First-principles data

SF7B [I222, orthorhombic] / r2SCAN+rVV10 / E_f -2.4 eV per atom; vs measured: SF7B (phase not stated): formation enthalpy = -2025 kJ/mol, or -2.332 eV/atom (298 K)
Hf3ScNi3TlTe8 [P3m1, trigonal] / r2SCAN meta-GGA / rigidity modulus 15 GPa / modulus of elasticity in tension 37 GPa
Zn2AuAg [Fm-3m, cubic] / r2SCAN meta-GGA / calculated density 11.64 g/cc / energy above the convex hull of competing phases -4 meV/atom / atomisation energy per atom 2.45 eV per atom / density of states at the Fermi level 0.23 per eV per atom
AgPtRhO4 [P2/m] / r2SCAN meta-GGA / calculated density 8.32 g/cc / atomisation energy per atom 4.21 eV per atom
WTa3 [Pm-3n, cubic] / r2SCAN meta-GGA / E_f 0.0 eV per atom
Mo2BiLu3O12 [C2, monoclinic] / r2SCAN+U / magnetic moment 0.0 μ_B/atom
PbIn2Te3 [Immm] / r2SCAN+rVV10 / volume per atom 31 Å^3/atom
Sn3Ba4SbO12 [Im-3m, cubic] / DFT (PBEsol) / volume per atom 14 Å^3/atom
HgPtSb [F-43m, cubic] / r2SCAN+rVV10, from the Fermi surface / average plasma frequency ω_p 6.23 eV
MgN2 [R-3m, rhombohedral] / r2SCAN, harmonic / lowest Γ-point optical phonon frequency (r2SCAN, negative if imaginary) 330 cm-1 / highest q = 0 phonon frequency from the analytic part of the r2SCAN dynamical matrix 1644 cm-1 / lowest r2SCAN vibrational frequency among modes that double the unit cell (negative for an imaginary mode) 122 cm-1 / most negative vibrational frequency with the r2SCAN meta-GGA (0 if all frequencies are real) 0 cm-1 / highest phonon frequency calculated with r2SCAN 1644 cm-1 / phonon DOS centroid (r2SCAN) 450 cm-1
L12 ZnCu3 / r2SCAN, from the optical spectrum / plasma frequency of the Drude term 8.99 eV
willemite (Zn2SiO4) / r2SCAN meta-GGA / volume per atom 12 Å^3/atom; vs measured: volume = 12.46 Å³/atom (diffraction)
2H-MoSe2 / TASK / computed E_g^dir − E_g (TASK) 0.41 eV
RuP4 [P41212, tetragonal] / r2SCAN meta-GGA / E_f -0.5 eV per atom
Bi3Rh2CoHf3(132) slab [Imm2, orthorhombic], non-spin-polarized / r2SCAN meta-GGA (remark: may be polar) / E_surf 1.5 J m-2
AlCo3Fe2 [I4/mmm, tetragonal] / phonons alone in PBEsol, with the spins held in order, at 300 K / intrinsic (phonon-limited) resistivity ρ at 300 K 5.57 μΩ-cm / mean free path of conduction electrons at 300 K limited by lattice vibrations alone 28.2 nm
CsCu3S3 [Pm-3n], (111) surface / r2SCAN meta-GGA / E_surf 0.4 J m-2
Si2AsP [R3m] / rev-vdW-DF2 / E_f -0.1 eV per atom
CrNi6O8 [Fm-3m, cubic] / r2SCAN+U+rVV10 / computed direct band gap 0.70 eV
Mo2WSc3C6 [Cm, monoclinic] / r2SCAN meta-GGA / E_f -0.5 eV per atom
HfB12 [Fm-3m, cubic] / r2SCAN meta-GGA / magnetic moment 0.0 μ_B/atom
Al2ZnGeN4 [I-42m, tetragonal] / r2SCAN meta-GGA (remark: without LO-TO splitting) / maximum zone-center phonon frequency (no LO-TO splitting) 747 cm-1
TlSb2O6 [P-31m, trigonal] / G0W0@r2SCAN / G0W0 band narrowing at the Fermi level (r2SCAN starting point) -7 % / occupied quasiparticle bandwidth from one-shot GW on r2SCAN 2.28 eV / G0W0 quasiparticle weight at the Fermi level (r2SCAN starting point) 0.56
C11b NbSi2 / Meep, on r2SCAN / extinction ratio of the wire grid at 365 nm 45.9 dB / optical transmission through the wire-grid polarizer (WGP) at 365 nm 61 %